GGA-PBE predicts that rutile TiO2 [P42/mnm] has a relative energy E_rel (reference: C2/m structure) of 37.26 meV/atom. rigid-ion Morse (force field) predicts that ZnAl2O4 spinel (uniaxial strain ε = +0.75% along [111]) has a V/N of 9.4 Å³/atom. Measurements on unstrained ZnAl2O4 (Fd-3m) find a volume of 9.44 Å³/atom (diffraction). GGA-PBEsol predicts that ordered Ge0.125Si0.875C [P3m1] has an electron effective mass m* of 0.34 m0. GGA-PBE gives Ce2YLuO6 [Pm] a magnetic moment per atom of 0.20 μ_B/atom. GGA-PBEsol gives a sheet of Hf2Se3S (-0.8% uniaxial strain along a shortest lattice vector) a hole effective mass (harmonic mean over directions) of 0.169 m0, a strain energy per atom of 0.759 meV/atom and a uniaxial stress (tension positive) of -0.608 N/m. AM05 predicts that fcc Ru has an electronic density of states near the Fermi level (within about 0.2 eV) of 1.036 states/eV per atom and a mean carrier speed at the Fermi energy of 6.990 10⁵ m/s. optB88-vdW gives L10 NiZn [P4/mmm] (uniaxial strain ε = +0.5% along [110]) an electronic density of states near the Fermi level (within about 0.2 eV) of 0.306 states/eV per atom, a strain energy per atom of 0.120 meV/atom and an axial stress under uniaxial loading (tensile positive) of 0.539 GPa. MACE-MPA-0 (machine-learned potential) predicts that L12 ZrIr3 [Pm-3m] has an isotropic aggregate VP of 5.306 km s⁻¹, a transverse sound velocity vt of the polycrystalline aggregate of 3.065 km s⁻¹ and an elastic-constant Debye temperature TD of 403.0 K. rev-vdW-DF2 predicts that Al5P2As3 [R3m] has a lowest q = 0 optical phonon frequency ν_opt (minus sign if imaginary) of 55.44 cm^-1. GGA-PBEsol predicts that ordered In0.5Al0.5N [P3m1] (pressurized to 5 GPa) has a change in cell volume of -2.874 %. Tersoff (force field) predicts that GeSi2 [P3m1] (-0.8% isotropic strain within the (11-20) plane) has a V/N of 20.6 Å³/atom. HSEsol gives Ca2HfZrO6 [Fm-3m] a theoretical electronic band gap of 5.01 eV. GGA-PBEsol predicts that a nanosheet of TiSSe (at the lattice parameters of ReSSe) has an electronic density of states near the Fermi level (within about 0.2 eV) of 0.770 states/eV per atom. MACE-MPA-0 (machine-learned potential) gives a nanosheet of H2FeO2 (biaxially strained in plane by +0.5%) a lowest q = 0 optical phonon frequency ν_opt (minus sign if imaginary) of 188.5 cm^-1. GGA-PBEsol predicts that LaY5Al2O12 [Cm] (+2.25% shear strain between [001] and [010]) has a strain energy per atom of 1.168 meV/atom and a shear stress of 1.250 GPa. GGA-PBEsol predicts that ordered TiTa0.5Nb0.5W2 [P2/m] (uniaxial strain ε = +1.5% along [100]) has a unit-cell parameter a of 2.812 Å, a cell length b of 8.919 Å, a lattice constant c of 5.231 Å, a ρ_calc of 14.21 g/cm^3, an average nearest-neighbor distance of 2.724 Å and a shortest Ti–X distance (X in the first shell) of 2.734 Å. GGA-PBEsol gives C40 CrSi2 a theoretical electronic band gap of 0.34 eV. Measurements on it find a band gap of 0.3 eV (approximate). GGA-PBE predicts that MgTe [F-43m] has a G_Hill of 12.52 GPa, a VRH-averaged elastic modulus E of 33.46 GPa, a C11 of 44.38 GPa, a C12 of 29.07 GPa and a C44 of 17.40 GPa. GGA-PBEsol gives PtPdNi2Ge4 [Pm] (under biaxial strain of +2.25% in the (001) plane, other dimensions fixed) an average nearest-neighbor distance of 2.440 Å, a shortest Pt–X distance (X in the first shell) of 2.432 Å and a maximum first-shell bond length around platinum of 2.952 Å. GFN1-xTB (tight binding) gives CdSnGa4O8 [F-43m] (remark: without LO-TO splitting) a highest optical phonon frequency at Γ of 678 cm^-1. PET-MAD-S 1.6+D3(BJ) (machine-learned potential) gives ZnSiN2 [R3m] (remark: without LO-TO splitting) a highest optical phonon frequency at Γ of 1024 cm^-1. AM05 gives CuSbSe2 [R3m] (remark: doubtful: it includes the strain energy of another functional's geometry) a ΔHf of 0.01 eV/atom. Measurements on CuSbSe2 (Pnma) find a formation enthalpy of -0.2552 eV/atom (powder, 298 K, EMF). LDA gives Sn2Si3CGe4 [R3m] a theoretical electronic band gap of 0.00 eV. r²SCAN gives TiSiC2 [P63mc] a hole effective mass (harmonic mean over directions) of 0.656 m0. GFN1-xTB (tight binding) gives PbSi11 [Cm] an elastic-constant Debye temperature TD of 401.7 K. GW (G0W0@PBE) predicts that wurtzite ZnO (-1.5% isotropic strain within the (0001) plane) has a theoretical smallest direct gap of 2.021 eV. Experimentally, unstrained ZnO (adamantine, P63mc) has a band gap of 3.3 eV (300 K). GGA-PBE gives ordered Sc0.75In0.25N [C2/m] (-0.8% isotropic strain within the (100) plane) a hole effective mass (harmonic mean over directions) of 0.562 m0, a strain energy per atom of 2.253 meV/atom and a half-trace of the in-plane stress tensor (compression negative) of -3.605 GPa. RPBE predicts that MgZn2O3 [P3m1] has a theoretical electronic band gap of 1.47 eV. In the lab, MgZn2O3 (alloy, P63mc) shows a band gap of 3.99 eV (film, optical transmission). GGA-PBEsol predicts that RuSi [P63/mmc] (from an initial WZ structure) has a ΔHf of 0.02 eV/atom. Experimentally, RuSi (phase not stated) has a formation enthalpy of -84.098 kJ/mol. Tersoff (force field) gives 4H-SiC [P63mc] (started as P63mc (form 1)) a relative energy E_rel (reference: P3m1 structure) of -489.9 meV/atom. r²SCAN gives O3-NaRuO2 (uniaxial strain ε = -1.5% along [0001]) a largest local spin magnetic moment μ_spin of 0.868 μB. HSEsol predicts that a sheet of LiBiCl4 has an electron affinity χ of 4.37 eV.